DFT results

Crystal  Space group  System  Method  Remark  Result  experiment
HfSeTe  P-6m2  Ta substituting for Hf (next to 6 Se), 1 in 8  PET-OMAD-S (machine-learned potential)  doubtful: it includes the strain energy of another functional's geometry  energy of substitution 1.6 eV  -
rhombohedral CuInSTe  R3m, No. 160  copper-site platinum, 1 in every 7 substituted  DFT-PBEsol  -  average DOS within approximately ±0.4 eV of the Fermi level 0.307 states/eV per atom  -
Mn2SbPSe6  -  two-dimensional structure  DFT-PBE  doubtful: the cell and its end members may not have kept one structure  mixing enthalpy ΔH_mix with respect to MnPSe3 and MnSbSe3 in the same 2D structure -2.566 meV/atom  -
monoclinic HfNbS4  P2/m, No. 10  two-dimensional structure, 2 monolayers  DFT (LDA)  doubtful  average DOS within approximately ±0.2 eV of the Fermi level 0.410 states/eV per atom  -
Pt2Mo-type VNi2  Immm  (001) surface, 3.8 Å film  DFT-r2SCAN  -  average DOS within approximately ±0.2 eV of the Fermi level 1.844 states/eV per atom  -
monoclinic AgAlSb4O12  P2/m, No. 10  neutral vacancy on the antimony sublattice (site 1 of 2), 36 atoms/cell  DFT-PBE  -  mean radial shift ⟨Δr⟩ of the defect's first neighbours (negative if inward) 0.102 Å; greatest distance moved by any host atom 0.374 Å  -
orthorhombic ordered Al0.25In0.5Ga0.25Te0.75Se0.25  Immm, No. 71  -  WC  -  average DOS within approximately ±0.4 eV of the Fermi level 0.380 states/eV per atom  -
InI  -  sheet  DFT-PBE  -  IP 4.9 eV  -
tetragonal ordered Cd0.5Mg0.375Zn0.125Te  I-4m2, No. 119  -  PET-OMAD-S+D3(BJ) (machine-learned potential)  -  V/N 32 Å3/atom  -
monoclinic ordered LiTa0.5Nb0.5O3  C2, No. 5  -  DFT-PBE  -  ΔH_f -2.6 eV per atom  -
Si2CGe  P3m1  P substituting for Ge, 25% P  PBE+rVV10L  -  average DOS within approximately ±0.4 eV of the Fermi level 0.263 states/eV per atom  -
triclinic YTaBr2Cl6  P1, No. 1  -  PBE+D3(BJ)  doubtful  harmonic average of the effective mass of holes over crystal directions 2.358 mₑ  -
orthorhombic Na3PN2O6  Imm2, No. 44  -  revPBE  doubtful: it includes the strain energy of another functional's geometry  ΔH_f -1.1 eV per atom  -
rock salt CsCl  -  chlorine-site selenium, 1 in every 16 substituted  DFT-HSE06  -  calculated max. energy gap near E_F 2.839 eV; calculated energy separation between the highest filled and lowest empty states 1.574 eV; total spin moment m_s of the cell 1 Bohr magnetons; highest spin moment of any atom 0.515 Bohr magnetons  undoped CsCl (Pm-3m): band gap 8.2 eV
zinc-blende BP  F-43m  -  DFT-PBEsol  -  V/N 12 Å3/atom  volume 11.77 Å³/atom (diffraction)
rhombohedral GaVC2(11-20)  R3m, No. 160  8.2 Å thin film  DFT (LDA)  -  electron affinity χ 4.2 eV  -
cubic AlF3  Pm-3m, No. 221  neutral vacancy on the aluminum sublattice, supercell size: 32 atoms, chemical potential limit: Al-rich  DFT-r2SCAN  doubtful: it includes the strain energy of another functional's geometry  E_f 19.7 eV  -
cubic MnS2  Pa-3, No. 205  manganese-site iron, doped with 12.5% iron  DFT-PBE  -  cell parameter a 5.506 Å; avg. dopant–NN distance (6 neighbors) 2.272 Å; relative change in volume per atom -0.706 %  -
monoclinic ordered Ge0.5Si0.5O2(100)  P21, No. 4  4.3 Å thin film  DFT-r2SCAN  -  average nearest-neighbor distance 1.644 Å; slab thickness between the outermost nuclei 2.324 Å; separation of the closest pair of atoms 1.596 Å  -
L10 NiFe(110)  P4/mmm, No. 123  3.5 Å thin film  DFT-PBEsol  -  average DOS within approximately ±0.2 eV of the Fermi level 0.984 states/eV per atom; spin polarization ratio near the Fermi energy -65.17 %; highest spin moment of any atom 2.818 Bohr magnetons  -
Ir(111)  -  11.2 Å thin film  BLYP  -  average DOS within approximately ±0.2 eV of the Fermi level 1.172 states/eV per atom  -
ZrTiO4  C2/m  (100) surface, 5.1 Å film  DFT-PBEsol  -  IP 5.7 eV  -
hexagonal TaWN2(11-20)  P-6m2, No. 187  5.8 Å thin film  rev-vdW-DF2  -  work function φ 4.8 eV  -
orthorhombic GeSc2SeTe3  Imm2, No. 44  -  DFT-r2SCAN  -  calculated energy separation between the highest filled and lowest empty states 0.352 eV  -
delafossite CuInO2(11-20)  R-3m, No. 166  8.3 Å thin film  revPBE  -  electron affinity χ 3.9 eV  -
rhombohedral LaCr2BO6  R32, No. 155  -  WC  -  highest spin moment of any atom 2.100 Bohr magnetons  -
hexagonal HfC(0001)  P63/mmc, No. 194  7.0 Å thin film  DFT-r2SCAN  -  electron affinity χ 3.1 eV  -
rhombohedral BiSbSTe2  R3m, No. 160  two-dimensional structure, 3 monolayers  HSE06@PBE  -  calculated smallest valence-to-conduction band gap at the same k-point 0.614 eV  -
M'-YTaO4  P2/c  (010) surface, 16.6 Å film  DFT-PBEsol  -  IP 7.4 eV  -
tetragonal LaNi2B2C  I4/mmm, No. 139  -  SevenNet-0 (machine-learned potential)  -  ΔH_f -0.5 eV per atom  -
tetragonal K3Ta2NbO9  P4/mmm, No. 123  neutral vacancy on the oxygen sublattice (site 2 of 4), 30-atom supercell, elemental reference states  DFT-PBEsol  -  E_f 5.6 eV  -
monoclinic Al6P3As2Sb  C2, No. 5  neutral vacancy on the phosphorus sublattice (site 2 of 2), 36 atoms/cell  DFT-PBEsol  doubtful: the moment doesn't fit the electron count, so bands are partly filled on this k-mesh  calculated max. energy gap near E_F 0.406 eV; calculated energy separation between the highest filled and lowest empty states 0.000 eV  -